DFT results

Compound	Symmetry	Case	Theory	Remark	Theoretical electronic band gap [eV]	observed
AuBi	P63/mmc	(10-10) surface, 11.9 Å film	PBEsol	-	0.00	-
CaAg	Pm-3m	-	HISS	-	0.00	-
monoclinic Mg2Zn2TeSe3	Cm	-	PBE0-1/3	-	3.07	-
tetragonal Ti4MoAl3	I4/mmm	-	HSE06	-	0.00	-
rhombohedral La2CuAl6Si4	R-3m	(10-11) face, 3.6 Å slab	HSE06	-	0.00	-
Nb3Rh	Fm-3m	(110) surface, 4.5 Å film	BEEF-vdW	-	0.00	bulk Nb3Rh (Pm-3n): band gap = 0 eV (a metal, no gap)
rhombohedral ScGaO3	R-3	-	WC	-	4.15	-
orthorhombic MgHgS2	Pna2_1	(100) face, 7.1 Å slab	vdW-DF2	-	2.07	-
tetragonal zircon BVO	-	-	MN12-SX	-	4.05	-
tetragonal MgRh2Al	P4/mmm	-	PBEsol	-	0.00	-
cubic MoAl	Fd-3m	(001) face, 7.7 Å slab	HSE06	-	0.00	-
Ba2HfZrF12	C222	-	SCAN+rVV10	-	7.29	-
trigonal CoPtNi2Si5	P3m1	(11-20) face, 5.6 Å slab	r²SCAN+rVV10	-	0.00	-
TiNi3Al4	I4/mmm	(100) surface, 3.9 Å film	HSE06	-	0.00	-
monoclinic InGa6P3NSb3	Cm	-	r2SCAN	-	0.00	-
Sn2InSbTe5	P21	-	HSE06	doubtful: the k-points may have missed a band edge, or a crossing of bands	1.16	-
Nb4GeSe8	F-43m	(001) surface, 10.4 Å film	HSE06	-	0.67	-
CdZn4O5	I-4	-	HSE06	-	1.95	-
rhombohedral RbAgF2	R-3m	(10-10) face, 3.5 Å slab	HSE03	-	3.31	-
tetragonal MgVRu2	P4/mmm	(110) face, 4.2 Å slab	HISS	-	0.00	-
trigonal Li3AcBi2	P-3m1	(11-20) face, 7.1 Å slab	HSE06	-	0.83	-
tetragonal Sn5SSe4	I4/mmm	(001) face, 14.8 Å slab	r2SCAN	-	0.17	-
tetragonal Sr2Pb2Sb2O	I4mm	-	TM	-	0.27	-
europium orthovanadate	-	(001)-oriented slab, thickness of about 11 Å, with substitution of the outermost O by S	HSEsol	doubtful: the run may have ended in a false, metastable or unconverged electronic or spin state	0.00	-
monoclinic V2Sn3S10	C2/m	two-dimensional crystal, 2 monolayers	HSE06+D3(BJ)	doubtful: the cells may be in different spin or electronic states, so their differences needn't come from the stated change	0.46	-
La2TaN3O	Immm	-	HISS	-	1.79	-
monoclinic ZrSnTe4	P2/m	two-dimensional crystal, thickness 1 layer	HSE06+D3(BJ)	-	0.00	-
diniobium carbide	-	(010)-oriented slab, ~8 Å thick	HISS	-	0.00	-
trigonal InAlSbAs	P3m1	(11-20) face, 4.3 Å slab	HSE06	-	2.30	-
zircon-type ytterbium orthovanadate	-	-	HISS	doubtful: the run may have ended in a false, metastable or unconverged electronic or spin state	0.00	optical gap = 3.79 eV (at an unstated temperature, by optical absorption, on a single crystal)
KAuCl2	P63/mmc	(11-20) surface, 9.9 Å film	HSE06	-	4.83	-
hexagonal Ag3Sn	P6_3/mmc	(0001) face, 9.5 Å slab	LDA	-	0.00	bulk Ag3Sn (Pmmn): band gap = 0 eV (a metal, no gap)